Simulation summary

Task: estimate the SevenNet-l3i5 (machine-learned potential) result for Hf4Sn2SiGeO16 in P-4m2, tetragonal (uniaxial strain ε = +1.6% along [110]).
Answer: V/N 12.4 A^3/atom

Task: estimate the PBE+D3(BJ) result for InGa3Te2Se2 in P3m1, trigonal (biaxially strained by +1% in the (0001) plane).
Answer: V/N 28.7 A^3/atom

Task: estimate the PET-MAD-S 1.6 (machine-learned potential) result for MgZnF4 in Cmmm, orthorhombic (uniaxial strain ε = -1.6% along [010]).
Answer: V/N 11.1 A^3/atom

Task: estimate the PBEsol result for MnInAl in Fmmm, orthorhombic (biaxially strained by -1.6% in the (010) plane).
Answer: V/N 17.3 A^3/atom

Q: What does LDA give for luzonite-type In3GaAs4 in P-43m?
A: The V/N is 26.1 A^3/atom.

Q: What does PBE give for Ba2HoCoSe5 in P-1, triclinic?
A: The V/N is 28.8 A^3/atom.

Task: estimate the GFN1-xTB (tight binding) result for wurtzite aluminum phosphide.
Answer: V/N 21.5 A^3/atom

Q: What does vdW-DF-cx give for MgSn3Zn2O6 in P3m1, trigonal?
A: The V/N is 15.3 A^3/atom.

Task: estimate the PBE+D3(BJ) result for Rb5PF2 in P4/mmm.
Answer: V/N 34.6 A^3/atom

Task: estimate the MACE-MPA-0 (machine-learned potential) result for Lu2TaNbO8 in P2, monoclinic (biaxially strained by -1.2% in the (010) plane).
Answer: V/N 12.1 A^3/atom

Q: What does r²SCAN give for NbMo3 in Cmmm, orthorhombic (uniaxial strain ε = +2% along [010])?
A: The V/N is 16.3 A^3/atom.

Task: estimate the PBE result for W6Ag in Fmmm, orthorhombic (biaxially strained by -0.8% in the (100) plane).
Answer: V/N 16.3 A^3/atom

Q: What does PBE give for V6OsGe in Pm-3, cubic?
A: The V/N is 13.7 A^3/atom.

Q: What does LDA give for GeSb2Te4 (GST124) in R-3m, rhombohedral (uniaxial strain ε = -0.75% along [1-100])?
A: The V/N is 28.7 A^3/atom.

Q: What does PBE give for KLuAg8Sb4 in C2/m, monoclinic (pressurized to 4.5 GPa)?
A: The V/N is 21.2 A^3/atom.

Q: What does SevenNet-l3i5 (machine-learned potential) give for Pb2AuTaO6 in Fm-3m, cubic?
A: The V/N is 14.4 A^3/atom.

Q: What does r2SCAN+D4 give for NaMgP in P4/nmm, tetragonal?
A: The V/N is 20.9 A^3/atom.

Q: What does MACE-MPA-0 (machine-learned potential) give for KBiZr2O6 in Pmm2, orthorhombic (uniaxial strain ε = +1.2% along [010])?
A: The V/N is 15.2 A^3/atom.

Task: estimate the PET-OMat-S+D3(BJ) (machine-learned potential) result for GaAl3O6 in R3, rhombohedral.
Answer: V/N 8.9 A^3/atom

Task: estimate the MEAM (force field) result for Co6Pd in P-3m1, trigonal (biaxially strained by +0.75% in the (0001) plane).
Answer: V/N 11.8 A^3/atom

Q: What does PBE give for monoclinic GaAlO3 (biaxially strained by +2.4% in the (010) plane)?
A: The V/N is 10.6 A^3/atom.

Q: What does MACE-MPA-0+D3(BJ) (machine-learned potential) give for Mg2SiGeO6 in Cm?
A: The V/N is 9.7 A^3/atom.

Task: estimate the WC result for MgCdZnSe3 in P3m1, trigonal.
Answer: V/N 25.5 A^3/atom

Q: What does SevenNet-l3i5 (machine-learned potential) give for Ru2NiAl in Fm-3m, cubic (pressurized to 4 GPa)?
A: The V/N is 12.8 A^3/atom.

Task: estimate the PBEsol result for CuBaH3 in Pm-3m.
Answer: V/N 11.6 A^3/atom

Q: What does rVV10 give for Ba2TiRuO6 in P4/mmm, tetragonal?
A: The V/N is 13.2 A^3/atom.

Q: What does PBE give for Ti2Ru3Al3 in P-4m2 (+0.8% biaxial strain in the (100) plane)?
A: The V/N is 14.7 A^3/atom.

Q: What does AM05 give for wurtzite boron nitride?
A: The V/N is 5.9 A^3/atom.
As measured, BN (F-43m) has a volume of 5.91 Å³/atom (diffraction).

Task: estimate the PBE result for face-centered cubic palladium.
Answer: V/N 15.3 A^3/atom
Experiment gives it a volume of 14.75 Å³/atom (diffraction).

Task: estimate the SevenNet-0 (machine-learned potential) result for Ba3HfTi2O9 in Pmm2, orthorhombic (uniaxial strain ε = +1.6% along [010]).
Answer: V/N 14.1 A^3/atom

Q: What does SCC-DFTB (tight binding) give for 3C-silver (uniaxial strain ε = +1% along [001])?
A: The V/N is 19.3 A^3/atom.
Experiment gives unstrained Ag (Fm-3m) a volume of 16.87 Å³/atom (diffraction).

Q: What does PBE give for InAl2P3 in Pmm2, orthorhombic (biaxially strained by -1.2% in the (010) plane)?
A: The V/N is 22.2 A^3/atom.